Pb2NdAl3O8 (Pn-3m): calculated and measured properties

Volume
- calculated, r2SCAN meta-GGA: 15.54 Å³/atom
- lab: 15.38 Å³/atom (diffraction)